Computed values

crystal, space group, system, method, remark, result, experiment
Ba2NiLi3Si2, "P3m1, #156", -, optB86b-vdW, -, calculated E_g 0.00 eV, -
Ni2Co2PtAl5, "C2/m, #12", cell parameters taken from Ir2Co2PtAl5, DFT-PBEsol, -, net magnetic moment μ 0.08 μB per atom, -
Zr2Ti2Si3GeTe4, "C2, #5", -, hybrid DFT (HSE06), -, calculated E_g 0.00 eV, -
Ir7Al, "I4/mmm, #139", cell parameters taken from Ni7Al, hybrid DFT (HSE06), -, calculated E_g 0.00 eV, -
Mo2RhS2Se4, "P3m1, #156", -, rVV10, -, volume 21.1 Å3/atom, -
Pb2NbIrO6, "P4/mmm, #123", ordered P4/mmm structure with 67% unlike-atom pairs, DFT (r2SCAN), -, crystallographic density D_x 10.15 g/cm3; mean nearest-neighbour distance 2.152 angstrom, -
Ni4Ru3Al, "Pmmm, #47", -, DFT (r2SCAN), -, D(E) averaged from about 0.2 eV below to about 0.2 eV above E_F 1.117 states/eV per atom, -
Rh2AgGe, "P4/mmm, #123", ordered P4/mmm structure with 67% unlike-atom pairs, DFT-PBEsol, -, volume 14.4 Å3/atom, -
Sn9Si2C, P3m1, -2.4% uniaxial strain along [1-100], DFT-PBEsol, -, D(E) averaged from about 0.4 eV below to about 0.4 eV above E_F 0.238 states/eV per atom; ΔE vs. the undeformed cell 2.732 meV per atom; stress along the uniaxial loading direction (positive for tension) -1.368 GPa, -
C6H12Se2, P-1, at 1.5 GPa, r2SCAN+D3(BJ)-ATM, -, m_e* 2.28 m₀, -
UAl3, Pm-3m, +0.75% uniaxial strain along [001], hybrid DFT (HSE06), not the ground state, volume 20.0 Å3/atom, unstrained UAl3 (Pm-3m): volume 19.23 Å³/atom (diffraction)
Ir7Sb, "Fm-3m, #225", -, DFT (LDA), -, D(E) averaged from about 0.2 eV below to about 0.2 eV above E_F 0.785 states/eV per atom, -
CdMg4S2Se3, I-4m2, -, DFT-PBEsol, -, elastic stiffness c33 60.53 GPa; elastic stiffness c44 24.00 GPa; polycrystalline Poisson's ratio ν (Hill average) 0.362; polycrystalline P-wave velocity 4.675 km/s; polycrystalline shear wave velocity 2.177 km/s; Debye temperature Θ_D from the average sound velocity 249.5 K, -
Ta2PtSi2, "Immm, #71", -, DFT (LDA), doubtful: it includes the strain energy of another functional's geometry, E_form -0.65 eV/atom, -
RbCoCrF6, "P312, #149", -, DFT-PBEsol, without LO-TO splitting, ω_max(Γ) 522 cm⁻¹, -
HfZrTi2As2, "Cmcm, #63", -, vdW-DF-cx, -, D(E) averaged from about 0.4 eV below to about 0.4 eV above E_F 0.598 states/eV per atom, -
PbH3BrClF, "Pnma, #62", -, HSE06+D3(BJ), -, calculated E_g 3.99 eV, -
WAs, "Pnma, #62", (001) in-plane biaxial strain of +2%, hybrid DFT (HSE06), -, calculated E_g 0.00 eV, -
Ca3CdO4, "R-3m, #166", -, SevenNet-0 (machine-learned potential), without LO-TO splitting, ω_max(Γ) 477 cm⁻¹, -
La4PSbAs2, Cmmm, -, TM, -, calculated E_g 0.00 eV, -
Ir5Al7, P3m1, on the lattice of Ir5Co7, hybrid DFT (HSE06), -, calculated E_g 0.00 eV, -
SrPbHgO2Cl2, "Cm, #8", -, DFT-PBEsol, -, m_e* 0.67 m₀, -
Zr2FeSi3, P63/mmc, -, LDA+SOC, -, D(E) averaged from about 0.4 eV below to about 0.4 eV above E_F 0.666 states/eV per atom, -
AlScPt2Ga2, P-3m1, on the lattice of MgScPt2Ga2, hybrid DFT (HSE06), -, calculated E_g 0.00 eV, -